Calculated properties

Within SCAN+rVV10, Cu3Ag2 [No. 166] (remark: doubtful: it includes the strain energy of another functional's geometry) is found to have a ΔH_f of 0.1 eV per atom.
Cd4O2TeSe [No. 82] was studied in r2SCAN meta-GGA, where its ΔH_f equals -0.9 eV per atom.
Within SCAN+rVV10, ZrCa2O4 [No. 55] (remark: doubtful: it includes the strain energy of another functional's geometry) is found to have a ΔH_f of -3.6 eV per atom.
Within DFT (PBEsol), AlGaIn2As4 [No. 38] is found to have a ΔH_f of -0.3 eV per atom.
AgCu3Li4Sr4O8 [No. 6] was studied in DFT (PBEsol), where its ΔH_f equals -1.7 eV per atom.
Ba2As [No. 225] was studied in r2SCAN+SOC (remark: doubtful: it includes the strain energy of another functional's geometry), where its ΔH_f equals -1.1 eV per atom.
Within rVV10, HfCu2Se3 [No. 11] is found to have a ΔH_f of -0.6 eV per atom.
Within r2SCAN meta-GGA, Mg4TeSeS10 [No. 2] is found to have a ΔH_f of -0.6 eV per atom.
Within DFT-LDA, Cd3S2Te [No. 43] (remark: doubtful: it includes the strain energy of another functional's geometry) is found to have a ΔH_f of -0.5 eV per atom.
Within HSE06+D3(BJ), VZrHfTe6 [No. 8] (remark: doubtful: it includes the strain energy of another functional's geometry) is found to have a ΔH_f of -0.8 eV per atom.
Sn2Ba2S3O3 [No. 69] was studied in SCAN (remark: doubtful: it includes the strain energy of another functional's geometry), where its ΔH_f equals -1.7 eV per atom.
CoNiMg2Sb2 [No. 72] was studied in MACE-MPA-0 (machine-learned potential), where its ΔH_f equals -0.3 eV per atom.
Within DFT (PBEsol), marcasite-type cobalt diselenide is found to have a ΔH_f of -0.4 eV per atom. As measured, CoSe2 (phase not stated) has a formation enthalpy of -105.5 kJ/mol (298 K).
Mn2VAs [No. 225] was studied in HSE06 hybrid DFT (remark: doubtful: it includes the strain energy of another functional's geometry), where its ΔH_f equals 0.4 eV per atom.
Within rVV10, a two-dimensional crystal of Sb2SeTe2 [No. 10] (1-layer) is found to have a ΔH_f of -0.1 eV per atom.
Within r2SCAN meta-GGA, MoNb3Zr2N6 [No. 38] is found to have a ΔH_f of -1.3 eV per atom.
Within rVV10, Sb6S4Te5 [No. 8] is found to have a ΔH_f of -0.2 eV per atom.
TiHf3S4Se4 [No. 6] was studied in rVV10, where its ΔH_f equals -1.4 eV per atom.
Within DFT (PBEsol), Li2TlAsSe3S [Cm] is found to have a ΔH_f of -0.6 eV per atom.
TiNb2B2 [P4/mbm] was studied in mBEEF (remark: doubtful: it includes the strain energy of another functional's geometry), where its ΔH_f equals -0.6 eV per atom.
Within PET-OMat-S (machine-learned potential), Y2PTe [No. 194] is found to have a ΔH_f of -1.6 eV per atom.
Zn2CdO3 [No. 139] was studied in MACE-MPA-0 (machine-learned potential), where its ΔH_f equals -1.3 eV per atom.
Bi3In2Ba3Sb [No. 8] was studied in r2SCAN meta-GGA, where its ΔH_f equals -0.8 eV per atom.
AlCuNi2 [No. 119] was studied in HSE06 hybrid DFT (remark: doubtful: it includes the strain energy of another functional's geometry), where its ΔH_f equals -0.3 eV per atom. Experiment gives AlCuNi2 (alloy, Pm-3m) a formation enthalpy of -155.6 kJ/mol, or -0.4032 eV/atom (high-temperature direct reaction calorimetry).